Calculated properties

Formula	Space group	System	Theory	Cell volume per atom [Å³/atom]	experimental value
CuSbSe2	P-3m1	-	r²SCAN+rVV10	21.4	-
NH4VCl4	I41/a	-	r²SCAN+U+rVV10	17.6	-
FeCo5Pt2	P4/mmm	-	r²SCAN	12.3	-
Ac6CoInGa	Immm	-	r²SCAN	36.2	-
FeSc2O4	I41/amd	-	r²SCAN+U	12.1	-
CdZnCl4	P2/m	-	r²SCAN+rVV10	24.6	-
BaSrPb	Pnma	-	r²SCAN+rVV10	41.5	-
LaThTe6	Amm2	-	vdW-DF3-opt2	31.6	-
CsCu2Cl3	Cmcm	-	r²SCAN+rVV10	24.4	volume = 26.35 Å³/atom (diffraction)
ordered Hg0.5Cd0.5Te	P-4m2	-	r²SCAN+rVV10	34.7	-
CaB2O2(OH)4	C2/c	-	r²SCAN+rVV10	8.0	volume = 8.18 Å³/atom (diffraction)
NbTcO4	Pc	-	r²SCAN	11.3	-
germanium tetrafluoride	I4/mmm	no spin	r²SCAN	11.8	GeF4 (I-43m): volume = 16.50 Å³/atom (diffraction)
Cs3NbF8	I-42m	-	r²SCAN	19.3	-
ordered Ba0.5Ca0.5Ga2O4	Imm2	-	r²SCAN	13.9	volume = 14.01 Å³/atom (293 K, diffraction)
CuFeS4	P21/c	-	GGA-PBE	14.7	-
A15 Nb3Ga	Pm-3n	-	r²SCAN	17.2	volume = 17.21 Å³/atom (diffraction)
CaSnGeF6	Pmn21	-	GGA-PBE	21.6	-
KMnCl2F2	C2/m	-	r²SCAN	20.6	-
K2NaIF2	Pnma	-	r²SCAN	23.7	-
YIrB	P213	-	GGA-PBE	16.4	-
CsLa3O4F2	P-3m1	-	r²SCAN+rVV10	18.2	-
Lu3Y2P4	R-3m	-	r²SCAN+rVV10	23.1	-
TiMoBr6	P42/m	-	r²SCAN+U+rVV10	30.5	-
WSi	I41/amd	-	GGA-PBE	15.9	-
Ge2ON2	Cmc21	-	GGA-PBE	14.3	volume = 13.68 Å³/atom (diffraction)
SrNi5	P6/mmm	-	r²SCAN	14.1	-
CsCl-type NH4I	-	-	r²SCAN	13.5	-
LiPb2O2Br	Cm	-	r²SCAN+rVV10	21.3	-
Cs2AgTaS4	Fddd	-	r²SCAN+rVV10	31.8	volume = 32.40 Å³/atom (diffraction)
BaNbS3	P63/mmc	-	r²SCAN	23.7	-
Na2MnGeS4	I-4	-	r²SCAN	23.6	-